Simulation summary

With r2SCAN, we obtain for Al<sub>3</sub>Au<sub>2</sub>NiSc<sub>2</sub>Zr (010) [Amm2, No. 38] (12.5 Å thick film) a vacuum work function of 3.78 eV.
Calculations on a neutral Se antisite on the Cl site in a sheet of AsClSe (36 atoms/cell) with LDA (remark: doubtful) yield a vacuum work function of 6.13 eV.
With LDA, we obtain for CoO<sub>2</sub>Pd delafossite (11-20) (5.6 Å thick film) a vacuum work function of 4.88 eV. Experiment gives CoO2Pd (R-3m) a work function of 7.8 eV (single crystal, (0001) face, scanning tunnelling microscopy).
With HSE06, we obtain for Al<sub>2</sub>Ca<sub>2</sub>Ga (010) [C2/m, No. 12] (8.9 Å thick film) a vacuum work function of 3.51 eV.
With PBEsol, we obtain for FePt<sub>3</sub> (100) [I4/mmm, No. 139] (7.7 Å thick film) a vacuum work function of 5.29 eV.
Calculations on the (100) surface of HfMoN2 [Pnma] (13.6 Å film) with HSE12s yield a vacuum work function of 4.47 eV.
Calculations on Co<sub>2</sub>Se<sub>3</sub> (0001) [R-3c, No. 167] (5.2 Å thick film) with PBEsol yield a vacuum work function of 5.32 eV.
With PBEsol+D3, we obtain for a (110)-cut slab of AuBa<sub>2</sub>P (slab thickness of about 8 Å, indexed in the ordered cell, P atoms nearest the surface replaced with Bi) (remark: doubtful) a vacuum work function of 3.11 eV.
Calculations on Al<sub>2</sub>Au<sub>2</sub>Zn (010) [Pmmn, No. 59] (10.8 Å thick film) with r2SCAN yield a vacuum work function of 4.64 eV.
Calculations on the (110) surface of Mg2AuAg [Fm-3m] (11.5 Å film) with r2SCAN+D3(BJ)-ATM+SOC yield a vacuum work function of 4.11 eV.
Calculations on Bi<sub>2</sub>LaPd (100) [P4/nmm, No. 129] (9.3 Å thick film) with PBEsol yield a vacuum work function of 3.67 eV.
Calculations on the (010) surface of TaV5C6 [C2/m] (4.4 Å film) with r2SCAN yield a vacuum work function of 4.43 eV.
With PBEsol, we obtain for Cu<sub>2</sub>GaMn (110) [Fm-3m, No. 225] (8.3 Å thick film) a vacuum work function of 4.58 eV.
Calculations on BaBi<sub>2</sub>Mn<sub>2</sub> (100) [I4/mmm, No. 139] (9.1 Å thick film) with r2SCAN (remark: not the ground state) yield a vacuum work function of 3.62 eV.
With rev-vdW-DF2, we obtain for the (10-11) surface of RuNi2Cu2 [R-3m] (8.8 Å film) a vacuum work function of 4.89 eV.
Calculations on the (101) surface of Hf4ZnGa [P4/mcc] (6.1 Å film) with rev-vdW-DF2 yield a vacuum work function of 3.94 eV.
Calculations on In<sub>4</sub>PdY<sub>5</sub> (110) [P4/mmm, No. 123] (9.9 Å thick film) with HSE06 yield a vacuum work function of 3.42 eV.
Calculations on AsC<sub>2</sub>Hf<sub>4</sub>S (11-20) [P-6m2, No. 187] (8.4 Å thick film) with r2SCAN yield a vacuum work function of 3.65 eV.
With rev-vdW-DF2, we obtain for Mg<sub>3</sub>Zr<sub>4</sub> (0001) [P6<sub>3</sub>/m, No. 176] (7.5 Å thick film) a vacuum work function of 4.13 eV.
With r2SCAN+D3(BJ), we obtain for a two-dimensional crystal of MoNbSe<sub>3</sub>Te [Pmn2<sub>1</sub>, No. 31] (2-layer stack) (remark: doubtful) a vacuum work function of 5.62 eV.
Calculations on the (10-10) surface of Mn2Ga2Ge [P-3m1] (10.6 Å film) with r2SCAN (remark: doubtful) yield a vacuum work function of 4.30 eV.
Calculations on perovskite NaO<sub>3</sub>Os (100) (10.7 Å thick film) with r2SCAN+rVV10 yield a vacuum work function of 5.22 eV.
With TASK, we obtain for Ba<sub>3</sub>Ga<sub>2</sub>Pd<sub>2</sub> (100) [Immm, No. 71] (10.9 Å thick film) a vacuum work function of 1.98 eV.
With HISS, we obtain for AlIn<sub>2</sub> (001) [C2/c, No. 15] (11.1 Å thick film) a vacuum work function of 4.04 eV.